Computed values

| Compound | Symmetry | Case | measured | Functional | Remark | Atomic volume [Å3/atom] |
|---|---|---|---|---|---|---|
| CNNbTi | P2/m, monoclinic | - | - | DFT (r2SCAN) | - | 10.4 |
| Al$_3$C$_2$GaO$_2$ | Fmm2, orthorhombic | - | - | DFT (LDA) | - | 11.1 |
| As$_3$Cl$_4$PTe$_4$ | P3m1, trigonal | - | - | PET-MAD-S 1.6+D3(BJ) (machine-learned potential) | - | 26.3 |
| Co$_2$P$_2$SSe | P2$_1$, monoclinic | - | - | HSEsol | - | 13.3 |
| Li$_2$TaNbO$_6$ (lithium tantalum niobium oxide) | Amm2, orthorhombic | under biaxial strain of -0.5% in the (001) plane | - | DFT (PBEsol) | - | 13.9 |
| PbZnSnS3 | P3m1 | - | - | vdW-DF2 | doubtful: it relaxed to a cell whose proportions differ from the given one's by over 8% | 27.9 |
| Zr-Ta-Sn compound Zr$_2$TaSn | Cmcm, orthorhombic | - | - | MACE-MPA-0 (machine-learned potential) | - | 20.9 |
| Ti-Pd-Zn compound Ti$_3$Pd$_2$Zn | P4mm, tetragonal | - | - | DFT (PBEsol) | - | 15.1 |
| Y-Pd-Ag compound Y$_3$PdAg$_2$ | P4/mmm, tetragonal | under 0.5 GPa pressure | - | PET-MAD-S 1.6 (machine-learned potential) | - | 22.9 |
| Sn2Pb3Se2Te3 | R3m | - | - | hybrid DFT (HSE06) | - | 31.5 |
| Sr-Pt-Ga compound SrPtGa | P6$_3$/mmc, hexagonal | - | - | DFT (PBEsol) | - | 23.3 |
| BeCd2Zn3Te6 | P3m1 | - | - | DFT (r2SCAN) | - | 29.7 |
| Sr-La-Pd-In compound SrLaPdIn | F$\bar{4}$3m, cubic | - | - | DFT (PBEsol) | - | 27.2 |
| barium zincate | Cmcm, orthorhombic | - | BaZnO2 (P3121): volume 16.84 Å³/atom (diffraction) | mBEEF | - | 15.8 |
| Heusler Co$_2$FeSn | - | - | - | DFT (PBEsol) | - | 12.9 |
| GePb$_9$Sn$_2$ | P3m1, trigonal | - | - | DFT (LDA) | - | 35.0 |
| AsAuC$_2$Mo$_4$ | P$\bar{6}$m2, hexagonal | - | - | DFT (LDA) | - | 13.1 |
| PbSSe$_3$Sn$_2$Zn | Cm, monoclinic | - | - | hybrid DFT (HSE06) | - | 28.2 |
| YHfGe (yttrium hafnium germanide) | P4/nmm, tetragonal | - | - | PET-OMat-S (machine-learned potential) | - | 22.8 |
| L12 ScIr3 | Pm-3m | - | - | r²SCAN+rVV10 | - | 14.9 |
| PtIn2 | Fm-3m | +1.2% biaxial strain in the (111) plane | unstrained PtIn2 (Fm-3m): volume 21.37 Å³/atom (diffraction) | BLYP | - | 24.4 |
| ClHK$_2$S | P2$_1$/m, monoclinic | - | - | vdW-DF3-opt1 | - | 24.8 |
| Mg-Hf-Au compound MgHf$_2$Au$_3$ | P4/mmm, tetragonal | under 5 GPa pressure | - | PET-OMat-S (machine-learned potential) | - | 18.2 |
| CHfNV | I$\bar{4}$m2, tetragonal | - | - | hybrid DFT (HSE06) | - | 10.5 |